Computed values

formula	space group	system	theory	remark	computed band gap E<sub>g</sub> [eV]	experiment
rhombohedral WNb<sub>4</sub>	R-3m, no. 166	-	r2SCAN	-	0.00	-
Ni10SnGe	C2/m	-	HSE06	doubtful: it relaxed to a cell whose proportions differ from the given one's by over 8%	0.00	-
CoPt2Pd	P4/mmm	-	PBEsol+DMFT	-	0.00	-
trigonal Mo<sub>2</sub>NbSiC<sub>4</sub>	P3m1, no. 156	-	HSE06	-	0.00	-
PbHgBe2Te4	P3m1	-	LDA	-	0.00	-
ZrSi2C3	Pmm2	-	HSE06	-	0.87	-
tetragonal ordered Ta<sub>2</sub>Ge<sub>0.5</sub>Si<sub>0.5</sub>	I422, no. 97	-	r2SCAN	-	0.00	-
trigonal Sn<sub>6</sub>STe<sub>5</sub>	P-3m1, no. 164	under an applied pressure of 3 GPa	WC	-	0.00	-
rhombohedral In<sub>2</sub>Zn<sub>2</sub>O<sub>5</sub>	R3m, no. 160	-	rev-vdW-DF2	-	0.85	In2Zn2O5 (phase not stated): band gap 2.9 eV (3.6e+20 carriers per cm³)
rhombohedral ordered Mg<sub>0.6</sub>Hg<sub>0.4</sub>Te	R3m, no. 160	under an applied pressure of 1 GPa	HSE06	-	1.26	-
monoclinic AlCsS<sub>2</sub>	C2/c, no. 15	uniaxial [010] strain of +2.4%, laterally clamped	rev-vdW-DF2	-	3.24	-
tetragonal TaAsO<sub>5</sub>	P4/nmm, no. 129	-	r2SCAN	-	4.33	-
211 MAX phase AlV<sub>2</sub>C	-	biaxially strained by -1.5% in the (10-10) plane	r2SCAN+D3(BJ)-ATM	-	0.00	unstrained AlV2C (MAX phase, P63/mmc): band gap 0 eV (a metal, no gap)
orthorhombic W<sub>3</sub>NbSi<sub>8</sub>	Pmmm, no. 47	-	SCAN	-	0.00	-
tetragonal Al<sub>2</sub>CuPt<sub>3</sub>	P4/mmm, no. 123	-	HSEsol+SOC	-	0.00	-
VWIrAu	Pmmm	-	HSE06	-	0.00	-
triclinic CuSc<sub>3</sub>O<sub>6</sub>	P-1, no. 2	biaxially strained by -1.5% in the (010) plane	r2SCAN+D3(BJ)-ATM	-	1.17	-
monoclinic IrSiSe	P2<sub>1</sub>/c, no. 14	-	B1WC	-	1.81	-
triclinic SnKS<sub>3</sub>	P-1, no. 2	biaxially strained by -1.5% in the (001) plane	RS-DDH	-	2.85	-
orthorhombic AgRhMoW	Pmmm, no. 47	-	PBEsol	-	0.00	-
hexagonal Ru<sub>2</sub>W	P6<sub>3</sub>/mmc, no. 194	-	r2SCAN-L	-	0.00	-
SbNS2F6	C2/m	at 3 GPa	DD-PBE0	-	4.63	-
ZrTaIrSi2	F222	-	r2SCAN	-	0.00	-
V3Se2	I4/mmm	on the lattice of Nb3Se2	HSE06	-	0.00	-
L12 Ni3Sn	Pm-3m	-	SOGGA11	-	0.00	Ni3Sn (P63/mmc): band gap 0 eV (metallic, no gap)
ScInGaN3	P3m1	-0.75% uniaxial strain along [0001]	r2SCAN	-	2.08	-
tetragonal HgBeS<sub>2</sub>	P-4m2, no. 115	-	DD-RSH-CAM	-	2.31	-
monoclinic Y<sub>2</sub>GeBr<sub>2</sub>	C2/m, no. 12	-	HSE06+D3(BJ)	-	0.40	-
orthorhombic MgHN	Ama2, no. 40	-	PBEsol	-	2.47	-
dolomite-type BaB<sub>2</sub>SnO<sub>6</sub>	-	biaxially strained by -0.5% in the (0001) plane	HISS+SOC	-	6.78	-
CaIr2B2	Fddd	-	PBEsol	-	0.00	-
monoclinic NbTaSnSO<sub>5</sub>	Cm, no. 8	-	HSE06	-	2.92	-